Computed values

When rocksalt SrO (-0.8% uniaxial strain along [111]) is calculated with r²SCAN, the lattice constant a is 5.153 Å, the ρ is 5.030 g/cm³, the mean distance to the closest neighbouring atom is 2.577 Å, the shortest O–X distance (X in the first shell) is 2.577 Å, the longest O bond length in the first coordination shell is 2.577 Å and the average transverse strain is 0.206 %. When unstrained SrO (cubic, Fm-3m) is measured, the density is 5.1 g/cm³ (298 K). When unstrained SrO (rock salt, Fm-3m) is measured, a = 5.14 Å (298 K). We ran r²SCAN on Cu2SrSiSSe3 (space group P1, no. 1) (remark: without LO-TO splitting) and found that its highest optical phonon frequency at Γ is 477 cm⁻¹. When WNi2Cu (space group P4/mmm) is calculated with MACE-MPA-0 (machine-learned potential), the bulk modulus K is 187 GPa. We ran AM05 on KRb3Ge2As4 (space group Cm) (remark: doubtful: it includes the strain energy of another functional's geometry) and found that its formation enthalpy is -0.4 eV atom⁻¹. When HfOS (space group P4/nmm, no. 129) is calculated with HSE06, the calculated smallest valence-to-conduction band gap at the same k-point is 1.900 eV. We ran r²SCAN+rVV10 on Zr3Se4TeS (space group Cm, no. 8) (remark: without LO-TO splitting) and found that its highest optical phonon frequency at Γ is 293 cm⁻¹. When Ti2HfO6 (space group P-31m, no. 162) is calculated with HSE06+BSE, the EB of the lowest-lying direct exciton is 0.634 eV, the excitation energy of the lowest-lying bright excitonic state is 4.033 eV and the refractive index at λ = 589 nm from the Bethe–Salpeter equation is 2.461. When Al2ZnSrO5 (space group C2, no. 5) is calculated with GGA-PBEsol, the lowest optical phonon frequency at Γ (imaginary shown as negative) is 38.80 cm⁻¹, the relative permittivity εr (electronic contribution, averaged over directions) is 3.636 and the directionally averaged long-wavelength refractive index is 1.907. We ran r²SCAN+D3(BJ) on Sn3TiSe8 (space group P2/m, no. 10) (+3.6% uniaxial strain along [100], other dimensions held) and found that its mean distance to the closest neighbouring atom is 2.664 Å, its shortest Se–X distance (X in the first shell) is 2.591 Å and its longest Se bond length in the first coordination shell is 2.791 Å. We ran r²SCAN on ZnMgSrSi2 (space group I-4m2, no. 119) and found that its V/N is 21 Å3/atom. When SnHfSe2Te2 (space group P-3m1, no. 164) (-3.6% uniaxial strain along [0001], other dimensions held) is calculated with r²SCAN+D3(BJ), the lowest optical phonon frequency at Γ (imaginary shown as negative) is 27.47 cm⁻¹. We ran GGA-PBEsol on NaKRbFrOBr2 (space group Imm2, no. 44) and found that its relative permittivity εr (electronic contribution, averaged over directions) is 3.091 and its directionally averaged long-wavelength refractive index is 1.758. When Al4InTi5 (space group P4/mmm, no. 123) is calculated with GGA-PBEsol, the lowest optical phonon frequency at Γ (imaginary shown as negative) is 71.23 cm⁻¹, the basal-plane ρe-ph at room temperature is 16.86 μΩ cm, the ρph(300 K) along c is 59.55 μΩ cm, the electron-phonon mass enhancement parameter λ is 0.387 and the electronic mean free path at room temperature is 5.327 nm. When ScHf5 (space group P-62m) is calculated with OFR2, the V/N is 22 Å3/atom. When MnP-type VS (+0.75% shear strain between [001] and [100]) is calculated with r²SCAN, the DOS within ~0.2 eV of EF is 0.869 states/eV per atom, the energy difference ΔE with respect to the unstrained lattice is 0.294 meV/atom and the shearing stress (τ) is 0.919 GPa. When WNb2ZrP4 (space group Pmm2, no. 25) (on the lattice of TaNb2WP4) is calculated with r²SCAN, the electron-phonon mass enhancement parameter λ is 0.202 and the electronic mean free path at room temperature is 7.886 nm. We ran rSCAN on Al2GaIrSc3Ge2 (space group Amm2, no. 38) and found that its DOS within ~0.2 eV of EF is 0.260 states/eV per atom. When PtMgSrGe2 (space group I-4m2, no. 119) is calculated with r²SCAN+SOC, the V/N is 20 Å3/atom. When Ru2TaSb (space group P4/mmm, no. 123) is calculated with GGA-PBEsol, the V/N is 16 Å3/atom. When AlTi2 (space group I4/mmm, no. 139) is calculated with HSE06, the DOS within ~0.2 eV of EF is 0.360 states/eV per atom and the avg. Fermi velocity vF is 5.392 10⁵ m/s. When orthorhombic MgSiN2 (+2.4% uniaxial strain along [100]) is calculated with LDA, the calculated smallest valence-to-conduction band gap at the same k-point is 4.463 eV. When MgSiN2 (Pna21) is measured, the smallest direct gap is 6.35 eV (film, optical transmittance). When CsLaO2 (space group R3m) is calculated with revTPSS, the electron effective mass m* is 0.56 m_e. When Rh2ZrHf3 (space group P4/mmm, no. 123) (on the lattice of Hf3TaRh2) is calculated with r²SCAN, the basal-plane ρe-ph at room temperature is 28.87 μΩ cm, the ρph(300 K) along c is 68.79 μΩ cm, the electron-phonon mass enhancement parameter λ is 0.653 and the electronic mean free path at room temperature is 4.003 nm. When Mo5GeSi4 (space group P4/mmm, no. 123) is calculated with TM (remark: doubtful: it includes the strain energy of another functional's geometry), the formation enthalpy is -0.2 eV atom⁻¹.